When vacancy-ordered double perovskite cesium hexaiodotellurate (uniaxial strain ∥ [111]: -1%) is calculated with DFT (LDA), the ΔE vs. the undeformed cell is 0.377 meV per atom and the uniaxial tensile stress (negative in compression) is -0.274 GPa. We ran DFT-PBEsol on LiNaTa2O6 (space group R3) and found that its volume is 11.3 Å^3/atom. When monoclinic IrPd₃Si₄ (space group Pm) is calculated with DFT-PBEsol, the N(E) within ~0.2 eV of E_F is 0.222 states/eV per atom. When monoclinic ordered Ga₀.₈₇₅In₀.₁₂₅As (space group Pm) is calculated with DFT-r2SCAN, the volume is 23.4 Å^3/atom. When tetragonal Ba₂Zr₆BCl₁₇ (space group I4/m) (external pressure of 0.5 GPa) is calculated with DFT-PBEsol, the lattice parameter a is 11.37 Å, the unit-cell parameter c is 9.826 Å, the mass per unit volume is 3.753 g/cm3, the mean NN distance is 2.525 Å, the minimum distance from B to its nearest neighbors is 2.280 Å and the maximum distance from B to its first-shell neighbors is 2.304 Å. Measurements on Ba2Zr6BCl17 (I4/m) at ambient pressure find a = 11.473, c = 9.881 Å (diffraction). We ran WC on wurtzite-stannite CZGS (space group Pmn2₁) (remark: doubtful: it includes the strain energy of another functional's geometry) and found that its formation energy from the elements is -0.49 eV per atom. When trigonal AlB₃N₃P (space group P3m1) (external pressure of 0.5 GPa) is calculated with DFT (LDA), the computed bandgap is 0.00 eV. When tetragonal AgCuAl₂S₄ (space group I4̄) is calculated with PET-MAD-S 1.6 (machine-learned potential), the G_H is 25.35 GPa, the VRH-averaged elastic modulus E is 68.22 GPa, the elastic modulus C11 is 95.71 GPa, the elastic modulus C12 is 62.84 GPa, the elastic modulus C13 is 63.04 GPa and the elastic modulus C33 is 93.37 GPa. We ran DFT (LDA) on cubic sodium niobium oxide (space group Pm3̄m) and found that its lattice parameter a is 3.916 Å, its mass per unit volume is 4.531 g/cm3, its mean NN distance is 2.120 Å and its closest interatomic contact involving niobium is 1.958 Å. Experiment gives NaNbO3 (Pm-3m) a = 3.93 Å (phase I, cubic, approximate, high-temperature phase). Experiment gives NaNbO3 (lueshite, Pbcm) a density of 4.575 g/cm³ (X-ray density). When Pb2ZrSnO6 (space group Fm-3m) is calculated with SevenNet-0 (machine-learned potential), the volume is 14.4 Å^3/atom. When orthorhombic ordered Ge₀.₅SiSn₀.₅C (space group Imm2) is calculated with LAK, the volume is 15.5 Å^3/atom. When triclinic LiAgAu₂I₈ (space group P1̄) is calculated with DFT-r2SCAN (remark: doubtful: it includes the strain energy of another functional's geometry), the formation energy from the elements is -0.49 eV per atom. When trigonal ordered In₀.₅Ga₀.₅S₀.₂₅Se₀.₇₅ (space group P3m1) is calculated with PBE+D3(BJ) (remark: without LO-TO splitting), the highest Γ-point phonon frequency is 290 cm-1. We ran SevenNet-0 (machine-learned potential) on monoclinic BaSrIn₂O₅ (space group Cc) (uniaxial strain ∥ [100]: +0.5%) and found that its volume is 17.0 Å^3/atom. When tetragonal ordered PbS₀.₂₅Se₀.₇₅ (space group P4/mmm) (uniaxial strain ∥ [001]: -3%) is calculated with DFT-r2SCAN, the uniaxial tensile stress (negative in compression) is -4.718 GPa. We ran DFT-PBE on orthorhombic HfFeAs (space group Pnma) and found that its formation energy from the elements is -0.70 eV per atom. When monoclinic yttrium tantalate (space group P2₁) ((010) in-plane biaxial strain of -1%) is calculated with HSE06@PBE, the computed minimum direct band gap is 5.179 eV. Experiment gives unstrained YTaO4 (C2/c) an optical gap of 5.0 eV (single crystal, absorption edge from Tauc plots of polarized transmittance). We ran DFT-PBEsol on cubic Hg₃Bi (space group Fm3̄m) (remark: doubtful) and found that its N(E) within ~0.2 eV of E_F is 0.483 states/eV per atom. We ran DFT-PBE on hexagonal Ta₆NbMn₆C₈ (space group P6/m) and found that its max. atomic spin moment m_s is 1.100 μ_B. When monoclinic SnHfSiO₆ (space group P2) (uniaxial strain ∥ [010]: -1.5%) is calculated with PET-OMAD-S (machine-learned potential), the volume is 19.9 Å^3/atom. We ran DFT-PBE on triclinic Te₄Se₅ (space group P1) (P1 site ordering, fraction of unlike pairs = 22%) (remark: doubtful: it includes the strain energy of another functional's geometry) and found that its formation energy from the elements is 0.04 eV per atom. We ran rVV10 on hexagonal SbBN₂ (space group P6̄m2) and found that its N(E) within ~0.2 eV of E_F is 0.428 states/eV per atom and its ⟨v_F⟩ is 3.634 10⁵ m/s. We ran DFT (LDA) on a freestanding sheet of MoSSe (remark: without LO-TO splitting) and found that its highest Γ-point phonon frequency is 399 cm-1. When trigonal HfW₂Mo₃N₆ (space group P3̄m1) is calculated with PET-OMAD-S (machine-learned potential), the formation energy from the elements is -0.67 eV per atom. When rock salt scandium bismuthide (space group Fm3̄m) (uniaxial strain ∥ [111]: +1%) is calculated with DFT-PBEsol, the volume is 26.3 Å^3/atom. We ran DFT-r2SCAN on monoclinic InAlO₃ (space group Cm) (remark: doubtful: it includes the strain energy of another functional's geometry) and found that its formation energy from the elements is -2.38 eV per atom. When CoMnP (space group P-62m) (+1.5% uniaxial strain along [1-100]) is calculated with MACE-MPA-0 (machine-learned potential), the ΔE vs. the undeformed cell is 1.783 meV per atom and the uniaxial tensile stress (negative in compression) is 3.382 GPa. We ran DFT-PBE on MoPb2 (space group P6222) and found that its elastic modulus C44 is 40.35 GPa, its ν_H is 0.311, its polycrystalline longitudinal elastic wave velocity v_l is 3.352 km/s, its shear sound speed (polycrystalline) is 1.755 km/s and its Debye temperature derived from elastic moduli is 206.5 K. When tetragonal ordered Cd₀.₅Zn₀.₅S (space group P4̄m2) ((110) in-plane biaxial strain of +0.5%) is calculated with RPBE, the ΔE vs. the undeformed cell is 0.282 meV per atom and the avg. in-plane stress (+ = tension) is 0.358 GPa. We ran DFT-PBE on rhombohedral Al₄HfZrC₅ (space group R3m) ((0001) in-plane biaxial strain of -0.8%) and found that its lattice parameter a is 3.314 Å, its unit-cell parameter c is 41.20 Å, its mass per unit volume is 5.564 g/cm3, its mean NN distance is 2.083 Å, its minimum distance from Al to its nearest neighbors is 1.942 Å and its maximum distance from Al to its first-shell neighbors is 2.203 Å. We ran DFT-PBE on tetragonal Pb₂CuCdO₄ (space group P4/mmm) and found that its volume is 17.2 Å^3/atom. We ran TPSS on B82 Ni₂In (external pressure of 8 GPa) and found that its N(E) within ~0.2 eV of E_F is 0.644 states/eV per atom.